Computed values

zirconium silicate (ZrSiO4) [F-43m] (-0.5% biaxial strain in the (110) plane) was studied in LDA, where its energy relative to the unstrained cell equals 0.375 meV/atom and its mean in-plane stress, positive in tension equals -0.521 GPa. Within PBEsol, Ga2InN3 [P-3m1] is found to have a bulk modulus of 209 GPa. Within BLYP, hafnium germanate (HfGeO4) [Cmmm] (+5.4% shear strain between [001] and [100]) is found to have a lowest optical phonon at the zone centre (negative if imaginary) of 134.2 cm⁻¹. InScAl2O6 [P21/c] was studied in MACE-MPA-0 (machine-learned potential), where its bulk modulus equals 127 GPa. Within r²SCAN, HfZrCN [R3m] is found to have a volume of 12.3 Å³/atom. A sheet of WMoS4 was studied in PET-OMat-S (machine-learned potential), where its lowest optical phonon at the zone centre (negative if imaginary) equals 142.0 cm⁻¹. Within PBEsol, TaVS2 [R-3m] is found to have a volume of 14.3 Å³/atom. 312 MAX phase Ti3C2Ge (at 4.5 GPa) was studied in PBEsol, where its density of states within about 0.4 eV of the Fermi level equals 0.298 states/eV per atom. Within MACE-MPA-0 (machine-learned potential), AgPb3 [Pm-3m] is found to have a volume of 28.3 Å³/atom. Within PBE, GeSi2O6 [C2] is found to have a volume of 13.7 Å³/atom. Within PBE, silver copper sulfide (AgCuS) [Cmcm] is found to have a volume of 19.2 Å³/atom. In experiments on AgCuS (Cmcm), the volume is 18.00 Å³/atom (diffraction). SnHfSiO6 [P2] (-3% uniaxial strain along [010]) was studied in HSE06@PBE, where its calculated smallest direct gap equals 5.395 eV. SrCaAlTaO6 [F-43m] (on the lattice of SrCaFeTaO6) was studied in PBEsol, where its mean distance to the nearest neighbour equals 2.113 Å and its mean distance from the Al site to its 6 nearest neighbours equals 1.938 Å. Li2Ga [Cmcm] (+0.5% biaxial strain in the (010) plane) was studied in PET-OMat-S (machine-learned potential), where its volume equals 15.6 Å³/atom. In the lab, unstrained Li2Ga (Cmcm) shows a volume of 15.83 Å³/atom (diffraction). Sr2ZrNbO6 [P4/mmm] was studied in PBE, where its density of states within about 0.2 eV of the Fermi level equals 0.215 states/eV per atom, its shear modulus (Hill average) equals 82.00 GPa, its Young's modulus (Hill average) equals 210.5 GPa, its elastic constant C11 equals 322.5 GPa, its elastic constant C12 equals 79.70 GPa and its elastic constant C13 equals 84.44 GPa. A sheet of Mg2SnBr6 (-1.5% biaxial strain in its plane) was studied in LDA, where its ionization energy equals 6.60 eV. Within mBJ, Hf3ZrO8 [I-42m] (remark: doubtful) is found to have a hole mass (harmonic mean over directions) of 1.496 m_e. Ba3TiCr2O9 [P63/mmc] was studied in r²SCAN, where its largest spin moment on one atom equals 2.120 μB. NaBiSe2 [P4/mmm] was studied in LDA, where its volume equals 25.1 Å³/atom. Within MACE-MPA-0 (machine-learned potential), Cr3Mo3CN5 [P3m1] (remark: without LO-TO splitting) is found to have a top optical phonon of 560 cm-1. Within PET-OMat-S (machine-learned potential), indium(I) iodide (InI) [Cmcm] is found to have a volume of 39.1 Å³/atom. In the lab, it shows a volume of 37.20 Å³/atom (diffraction). TaNbCr4 [F-43m] was studied in r²SCAN (remark: doubtful: it includes the strain energy of another functional's geometry), where its energy of formation equals 0.12 eV/atom. Within PBEsol, MgCdZn2O4 [Cm] (+1.5% uniaxial strain along [010]) is found to have a longest distance from Zn to its first shell of neighbours of 2.028 Å and a mean transverse strain of -0.575 %. SnGeTe2 [R-3m] (-2% biaxial strain in the (11-20) plane) was studied in PBEsol, where its volume equals 27.5 Å³/atom.